tetragonal Ni₄Cd₃Al [No. 139] by DFT-HSE06 → computed bandgap 0.00 eV
Cu3AsS4 [P-43m] by r2SCAN+D4 → computed bandgap 0.00 eV; vs experiment: Cu3AsS4 (Pmn21): band gap 1.28 eV (powder, diffuse reflectance absorption edge)
triclinic C₂₀H₂₀S₂ [No. 2] by r2SCAN0 → computed bandgap 4.31 eV
trigonal Ge₃Si₂C [No. 156], under uniaxial strain of -1.5% in the [0001] direction by GFN1-xTB (tight binding) → computed bandgap 0.00 eV
monoclinic Pb₃SnSe₄ [No. 12] by DFT-HSE06 → computed bandgap 0.48 eV
AgZn5 [Cmmm], -2.25% uniaxial strain along [010], other dimensions held by DFT-PBEsol → computed bandgap 0.00 eV
IrCo2Ni8 [C2/m] by DFT-r2SCAN → computed bandgap 0.00 eV
orthorhombic Ta₃VCo₂ [No. 42] by DFT (LDA) → computed bandgap 0.00 eV
tetragonal Tl₂MgH₄ [No. 139] by AM05 → computed bandgap 0.00 eV
monoclinic P₂S₃ [No. 14] by HSE06+D3(BJ) → computed bandgap 3.20 eV
trigonal HfZrTiSe₆ [No. 149], under biaxial strain of +1.5% in the (0001) plane by HSE06+D3 → computed bandgap 0.91 eV
MgLaAu2Zn2 [C2/m] by DFT-HSE06 → computed bandgap 0.00 eV
trigonal HfPtS₃Te [No. 156], under uniaxial strain of +1.5% in the [0001] direction by DFT-HSE06 → computed bandgap 0.77 eV
tetragonal CaNb₂In₄ [No. 139] by HISS → computed bandgap 0.00 eV
hexagonal Ni₂AgCuIn₂ [No. 187] by TM → computed bandgap 0.00 eV
cubic YPt₇ [No. 225], at the lattice parameters of ScPt₇ by DFT-HSE06 → computed bandgap 0.00 eV
orthorhombic CoNi₆AgAl₈ [No. 65] by PBEsol+SOC → computed bandgap 0.00 eV
triclinic Li₂HgSiSe₃Te [No. 1], P1 ordering, 67% unlike pairs by DFT-PBEsol → computed bandgap 1.76 eV
monoclinic In₃GeBi [No. 11], at the lattice parameters of In₃SnBi by DFT-HSE06 → computed bandgap 0.00 eV
orthorhombic V₄CoNi₃Si₄ [No. 25], at a pressure of 2 GPa by HISS → computed bandgap 0.00 eV
orthorhombic NOCl [No. 62] by DFT (LDA) → computed bandgap 1.46 eV
tetragonal Cu₂CdHfSe₄ [No. 121], under uniaxial strain of +0.5% in the [001] direction by TASK → computed bandgap 1.45 eV
orthorhombic RhCo₂Ni [No. 25], (001)-plane biaxial strain: +1.5%, cell clamped out of plane by DFT (LDA) → computed bandgap 0.00 eV
LaOsAl4 [Pmma], +1.2% biaxial strain in the (010) plane by BEEF-vdW → computed bandgap 0.00 eV
tetragonal ordered Hf₀.₂₅Zr₀.₇₅O₂ [No. 121], (100)-plane biaxial strain: +1.5%, cell clamped out of plane by DFT-HSE06 → computed bandgap 5.64 eV
monoclinic Na₃Mn₂BiO₆ [No. 5] by DFT-PBEsol → computed bandgap 1.07 eV
monoclinic ordered CdS₀.₂Se₀.₂Te₀.₆ [No. 8], under biaxial strain of +1.5% in the (001) plane by DFT-PBEsol → computed bandgap 0.36 eV
AgF2H [R-3m] by GW (G0W0 from PBE) → computed bandgap 4.55 eV
orthorhombic CaInNO [No. 29], at the lattice parameters of CaGaNO by HSE12 → computed bandgap 2.95 eV
tetragonal CrFe₂Rh [No. 119] by PBEsol+DMFT → computed bandgap 0.00 eV
BeCdSiO4 [I-4], on the lattice of BeCdGeO4 by evGW0@r2SCAN → computed bandgap 5.30 eV
monoclinic ordered Al₀.₂₅Ga₀.₇₅SI [No. 8] by GW (G0W0 from r2SCAN) → computed bandgap 3.09 eV